Y3Cu2Ag [No. 123], in the Y3Au2Ag lattice / WC / N(E) within ~0.2 eV of EF: 0.603 states/eV per atom
silver [No. 225], +1% uniaxial deformation along [110] / LDA / atomic volume: 16.1 Å³/atom; vs experiment: unstrained Ag (Fm-3m): volume 17.06 Å³/atom (diffraction)
Ca5Te3SSe [Cm], on the lattice of Sr5Te3SSe / r2SCAN / theoretical minimum vertical band gap: 2.622 eV
tellurium disulfide [No. 166], ε_biax = -1% in the (0001) plane / vdW-DF3-opt2 / total energy per atom referenced to zero strain: 1.682 meV atom⁻¹ / average in-plane stress (tensile positive): -1.095 GPa
ZrTiPt [No. 129] / r2SCAN / atomic volume: 18.0 Å³/atom
ScFeAu4 [P4/mmm] / LDA / magnetic moment: 0.50 μB per atom
Cd4SnSe5 [I4/mmm] / PBEsol / elastic constant C33: 121.9 GPa / elastic constant C44: 24.78 GPa / polycrystalline Poisson's ratio ν (Hill average): 0.319 / polycrystalline P-wave velocity: 3.860 km s⁻¹ / transverse wave speed cT in a polycrystalline solid: 1.989 km s⁻¹ / ΘD (elastic): 233.1 K
W2VS3Se3 [No. 8] / r²SCAN+D3(BJ) / N(E) within ~0.2 eV of EF: 0.364 states/eV per atom
WTa2Mo6 [P-31m] / HSE12s+SOC / atomic volume: 15.9 Å³/atom
Mo2WB6 [No. 166] / HISS / theoretical electronic band gap: 0.00 eV
Y2AsPSe8 [No. 5] / r²SCAN+D3(BJ) / atomic volume: 26.4 Å³/atom
CdPbAs2 [I-42d] / PET-OMat-S+D3(BJ) (machine-learned potential) / elastic constant C44: 20.20 GPa / polycrystalline Poisson's ratio ν (Hill average): 0.371 / polycrystalline P-wave velocity: 3.135 km s⁻¹ / transverse wave speed cT in a polycrystalline solid: 1.418 km s⁻¹ / ΘD (elastic): 153.4 K
Mg3Sc2Rh [No. 123] / MACE-MPA-0 (machine-learned potential) / B0: 52 GPa
FrKCl2 [No. 166] / PBEsol / GH: 7.59 GPa / aggregate Young's modulus Y (VRH): 19.60 GPa / elastic constant C11: 23.95 GPa / elastic constant C12: 8.89 GPa / elastic constant C13: 12.76 GPa
CaLaIrZn [Amm2] / MS1 / N(E) within ~0.2 eV of EF: 0.645 states/eV per atom / avg. Fermi velocity vF: 3.585 10⁵ m/s
Li2CaI4 [No. 12] / r2SCAN / electron effective mass m*: 0.82 m_e
MgGaAlSeSTe2 [No. 1], ε_biax = +1.5% in the (010) plane / HSE06 / theoretical electronic band gap: 2.59 eV
YCu2Ga2 [No. 139] / HSE06 / atomic volume: 17.2 Å³/atom
gamma-TaNO, ε_biax = +1.2% in the (100) plane / PBEsol / total energy per atom referenced to zero strain: 4.243 meV atom⁻¹ / average in-plane stress (tensile positive): 4.229 GPa
Ti2In [No. 194] / HSE06 / formation energy: -0.15 eV per atom
Sc4GeO8 [No. 12] / HSE06+BSE / binding energy Eb of the lowest-energy direct exciton: 0.625 eV / lowest bright exciton energy: 4.771 eV / refractive index at 589 nm including excitonic effects: 2.060
Sr2Ir3Rh [No. 166] / PBEsol / softest optical mode frequency at q = 0 (negative if unstable): 41.60 1/cm
GeSnTeSe [No. 8] / r2SCAN / electron effective mass m*: 0.17 m_e
hexagonal gadolinium oxide [No. 164], ε_biax = -2.4% in the (10-10) plane / rigid-ion Morse (force field) (remark: without LO-TO splitting) / maximum zone-center phonon frequency (no LO-TO splitting): 493 1/cm; vs experiment: unstrained Gd2O3 (Ia-3): highest zone-centre phonon 569 cm⁻¹ (powder, Raman)
ScAgTe2 [No. 164] / B1WC / theoretical electronic band gap: 0.97 eV
AuMgCu2 [No. 123], in the AuAgCu2 lattice / PBEsol / N(E) within ~0.2 eV of EF: 0.322 states/eV per atom / avg. Fermi velocity vF: 9.263 10⁵ m/s / direction-averaged ωp: 8.033 eV / basal-plane Drude plasma energy ħω_p: 8.188 eV / ωp ∥ c: 7.714 eV / orientation-averaged ρλ product: 8.082 10⁻¹⁶ Ω m²
Ga6AlBi7 [No. 160] / PBEsol / formation energy: 0.06 eV per atom
CdGeSe2 [No. 123] / vdW-DF2 / atomic volume: 26.1 Å³/atom
calcium thiogallate [No. 66] / r2SCAN / atomic volume: 22.2 Å³/atom; vs experiment: CaGa2S4 (P21/c): volume 22.55 Å³/atom (270 K, diffraction)
Cd2GeSiAs2P2 [C2] / PBEsol / electron effective mass m*: 0.07 m_e
NaLi2AgSr2S4 [No. 8] / r2SCAN / volumetric mass density: 3.364 g/cc / mean NN distance: 2.662 angstrom / unit-cell edge length a: 15.82 angstrom / cell parameter along the b axis: 4.270 angstrom / c-axis length: 7.395 angstrom / β (conventional cell): 117.7 °
Li2CrO2 [No. 164] / MACE-MPA-0 (machine-learned potential) (remark: not the ground state) / elastic constant C44: 8.42 GPa / polycrystalline Poisson's ratio ν (Hill average): 0.339